At the GW (G₀W₀@PBE) level, germanium monosulfide (R3m) (remark: doubtful: the gap is so narrow that the bands may be crossed or inverted) shows a calculated smallest direct gap of 0.144 eV. Experiment gives GeS (Pnma) a smallest direct gap of 1.6 eV (single crystal, room-temperature absorption). According to WC, ordered GaP0.5As0.5 (P3m1) (ε_biax = +3% in the (0001) plane, all other strains zero) has a calculated smallest direct gap of 0.432 eV. Measurements on GaP0.5As0.5 (alloy, F-43m) find a smallest direct gap of 2.04 eV (polycrystal, 1e+17 carriers per cm³, 300 K, electroreflectance). At the GW (G₀W₀@PBEsol) level, MoSTe (R3m) (+1.2% biaxial strain in the (0001) plane) shows a calculated smallest direct gap of 1.647 eV. At the GW (G₀W₀@LDA) level, ordered Ga0.5Al0.5N (P3m1) ([1-100] axis strained uniaxially by -1.5%) shows a calculated smallest direct gap of 4.334 eV. According to HSE06 hybrid DFT, ordered Ge0.2Si0.8 (R-3m) has a calculated smallest direct gap of 2.020 eV. At the PBE0 level, ordered GaAs0.6Sb0.4 (Cm) shows a calculated smallest direct gap of 1.541 eV. Experiment gives GaAs0.6Sb0.4 (alloy, F-43m) a band gap of 0.95 eV (298 K, E0 transition; flash-evaporated films and bulk samples, optical measurement). At the HSE03 level, lanthanum yttrium oxide (P3m1) shows a calculated smallest direct gap of 5.734 eV. At the GFN1-xTB (tight binding) level, ordered W0.5Mo0.5SSe (P-6m2) (biaxial ε_∥ = -1.5%, (0001) plane) (remark: doubtful: it relaxed to a cell whose proportions differ from the given one's by over 8%) shows a calculated smallest direct gap of 0.684 eV. As measured, W0.5Mo0.5SSe (alloy, P63/mmc) has an optical gap of 1.74 eV (nanostructure, UV-Vis absorbance).